DFT results

Compound & Space group & Case & Functional & Result & expt. \\
\hline
Al$_2$As$_5$In$_5$P$_2$ & R3m & - & PET-MAD-S 1.6 (machine-learned potential) & formation energy -0.4 eV/atom & - \\
Li2Na2SeTe & P4mm & - & RS-DDH & calculated smallest direct gap 2.838 eV & - \\
SrI2 & R-3m & - & r²SCAN+rVV10 & volume 46 Å³/atom & SrI2 (Pbca): volume 41.45 Å³/atom (diffraction) \\
Cr5Te & Cmmm & at 8 GPa & HSE06 & density of states within about 0.2 eV of the Fermi level 0.307 states/eV per atom & - \\
BiCaLi & I4/mmm & - & PET-OMAD-S (machine-learned potential) & formation energy -0.7 eV/atom & - \\
AcCuSeO6 & P312 & - & mBEEF & formation energy -1.7 eV/atom & - \\
Au$_3$Bi$_2$CsRb$_2$ & R$\bar{3}$m & - & r²SCAN & electron effective mass 0.31 m_e & - \\
SiSn & P$\bar{6}$m2 & -1% biaxial strain in the (0001) plane & PET-OMAD-S (machine-learned potential) & energy relative to the unstrained cell 2.157 meV/atom; mean in-plane stress, positive in tension -1.295 GPa & - \\